{"compound": "Rb2TiF5", "space_group": "Immm", "method": "CHGNet 0.3.0 (machine-learned potential)", "average volume per atom [Å³/atom]": 19.5}
{"compound": "ZnIn2Se4", "space_group": "P-42m", "method": "vdW-DF", "average volume per atom [Å³/atom]": 30.2, "lab value": "ZnIn2Se4 (I-4): volume 26.60 Å³/atom (diffraction)"}
{"compound": "Co3Pd3Ni", "space_group": "R3m", "method": "PET-OMat-S (machine-learned potential)", "average volume per atom [Å³/atom]": 13.0}
{"compound": "Mg3ZnW4N8", "space_group": "C2/m", "method": "r2SCAN meta-GGA", "average volume per atom [Å³/atom]": 9.8}
{"compound": "TaAlCoCu3", "space_group": "R3m", "method": "GGA-PBEsol", "average volume per atom [Å³/atom]": 12.7}
{"compound": "B7N4P3", "space_group": "Cm", "method": "r²SCAN+D3(BJ)", "average volume per atom [Å³/atom]": 11.7}
{"compound": "Ga5PAs2Sb2", "space_group": "I-4m2", "method": "r2SCAN meta-GGA", "average volume per atom [Å³/atom]": 24.5}
{"compound": "MgLaCuP2", "space_group": "P3m1", "method": "r2SCAN meta-GGA", "average volume per atom [Å³/atom]": 20.6}
{"compound": "NbVSb4", "space_group": "Cm", "method": "GGA-PBEsol", "average volume per atom [Å³/atom]": 21.2}
{"compound": "MgCd2Hg2O5", "space_group": "C2/m", "method": "MACE-MPA-0 (machine-learned potential)", "average volume per atom [Å³/atom]": 13.6}
{"compound": "black orthorhombic CsPbI3", "method": "GGA-PBEsol", "average volume per atom [Å³/atom]": 43.8, "lab value": "volume 47.46 Å³/atom (295 K, diffraction)"}
{"compound": "Zr4GeC2S", "space_group": "P-6m2", "method": "r2SCAN meta-GGA", "average volume per atom [Å³/atom]": 16.1}